First-principles data

At the r²SCAN level, the (211) surface of Nb3Sb [Pm-3n] (remark: on (211), with the saddle 0.62 eV below the gas) shows an E_a(H2O(g) dissociative adsorption, r2SCAN) of 0.00 eV.
According to r²SCAN, Sr2Au3Cd5 [Ibam] has a shear modulus of 7 GPa and an E-modulus of 21 GPa.
At the RPBE level, a (10-10)-oriented surface of Ti4GeN3 [P63/mmc] shows a RPBE adsorption energy of H of 0.08 eV, a RPBE adsorption energy of N of -0.58 eV and a RPBE adsorption energy difference E_ads(H) − E_ads(N) of 0.662 eV.
At the r²SCAN level, the (201) surface of Hf2Be2Ga [P4/mbm] shows a surface energy of 2.21 J/m².
At the r²SCAN level, a (100)-oriented surface of pyrite CuS2 shows an OH adsorption energy (r2SCAN) of 1.03 eV, an OOH adsorption energy (r2SCAN) of 4.39 eV and a ΔE_ad(OH) − ΔE_ad(OOH) from DFT with r²SCAN of -3.358 eV.
At the the study of a defect (r²SCAN, against HSE06's band edges) level, a chlorine atom occupying an oxygen lattice site in BaSr2O3 [P-3m1] shows a mid-gap defect formation energy in the most favourable chemical-potential limit of -0.18 eV.
At the r²SCAN level, MgGa2GeN4 [I-42m] shows a crystallographic density D_x of 5.27 g cm⁻³, a ΔE vs. competing phases of 24 meV per atom and a cohesive energy per atom of 4.47 eV per atom.
At the HSE06+D3 level, Au3Ga(NO2)4(NO3)16 [P-1] shows a magnetic moment of 0.00 μ_B/atom.
According to HSE06, Cu2MgSiSe4 [Pmn21] has a theoretical lowest direct bandgap of 2.10 eV.
According to r²SCAN, a (132)-oriented surface of Al5O3N3 [Pmm2] has a surface energy of 2.24 J/m².
At the HSE06 level, Li2Ge2O5 [Ccc2] shows a theoretical band gap E_g of 5.33 eV.
According to r²SCAN, BaRuGa3 [Cmcm] has a formation enthalpy of -0.32 eV per atom.
According to r²SCAN, interstitial O in TaGe [P213] has a single-atom oxygen binding energy in the host of 1.61 eV, a relaxation volume of one O interstitial of 8.7 Å³ and a ΔM_tot of the cell on adding one O atom of 0.00 μ_B.
According to r²SCAN+rVV10, a neutral Zn vacancy in Na2ZnCl4 [Pnma] (Zn-rich) has a defect formation enthalpy ΔH_f of 5.23 eV.
According to r²SCAN, SrCa2Cu2 [Cmc21] has an average volume per atom of 29.8 Å³ per atom.
According to r²SCAN+rVV10, hexagonal NiSe (spin-unpolarized) has a crystallographic density D_x of 7.61 g cm⁻³, a cohesive energy per atom of 4.09 eV per atom and a N(E_F) of 0.649 per eV per atom. In the lab, NiSe (hexagonal, P63/mmc) shows a density of 7.2 g/cm³ (298 K). In the lab, NiSe (phase not stated) shows a cohesive energy of 728 kJ/mol (heats of formation).
At the r²SCAN level, monoclinic HfO2 [P21/c] shows a crystallographic density D_x of 10.10 g cm⁻³, a ΔE vs. competing phases of -389 meV per atom and a cohesive energy per atom of 7.82 eV per atom. Experimentally, HfO2 (P21/c) has a density of 10050 kg/m³ (monoclinic) and a cohesive energy of 7.6959 eV per atom (monoclinic, 0 K).
According to an estimate of Ce³⁺'s light (r²SCAN+U ΔSCF and a learned potential's force constants, scaled to measurement), CaMgS2 [R-3m] has an est. Ce(III) 5d-to-4f transition energy in emission of 2.53 eV.
At the r²SCAN level, Mn4FeGa [C2/m] shows an average volume per atom of 13.3 Å³ per atom.
According to PBEsol, the (111) surface of MgRu2Sb [Fm-3m] has a surface energy of 2.02 J/m².
According to r²SCAN, a neutral oxygen monovacancy in cubic BaNbO3 has a vacancy-induced change in total magnetic moment of 0.00 μ_B.
According to r²SCAN+D4, a (101)-oriented surface of Zr5As2Te4 [C2/m] has a vacuum work function of 3.96 eV.
At the r²SCAN level, a (001)-oriented surface of Sr2Rh2Zn [Immm] shows a vacuum work function of 1.97 eV.
At the HSE06+D3 level, Cd3BeSe4 [P-43m] shows an average volume per atom of 24.3 Å³ per atom.
At the HSE06 level, GeIrTe [Pbca] shows a theoretical band gap E_g of 0.96 eV.
According to r²SCAN, magnesium in an interstitial position in ZrSiO4 [I41/amd] has a single-atom magnesium binding energy in the host of -3.86 eV, a voltage for inserting one magnesium atom of -1.93 V, a relaxation volume of one Mg interstitial of 16.6 Å³ and a ΔM_tot of the cell on adding one Mg atom of 1.99 μ_B.
At the band alignment in G0W0 (on r²SCAN's bands) level, the (110) surface of MgHgTe2 [I-42d] shows an ionization energy (G0W0) of 6.39 eV and an electron affinity χ of the lowest-energy surface from G_0W_0 of 4.47 eV.
According to r²SCAN, Zr16CrAs15 [Im-3m] has a formation enthalpy of -1.15 eV per atom.
At the r²SCAN, against HSE06's band edges level, interstitial As in Y2MoO6 [C2/c] shows a donor ionization energy of 0.93 eV and a deepest defect level measured from the nearest band edge of 1.48 eV.
At the r²SCAN level, Mn4Rh3Ga2 [P-1] shows a formation enthalpy of -0.49 eV per atom.
According to r²SCAN+rVV10, Zn2InSbO6 [R3] has a shear modulus of 75 GPa and an E-modulus of 199 GPa.
At the r²SCAN level, Sr2GaTaO6 [I4/m] shows an average volume per atom of 12.3 Å³ per atom. In the lab, it shows a volume of 12.27 Å³/atom (298 K, diffraction).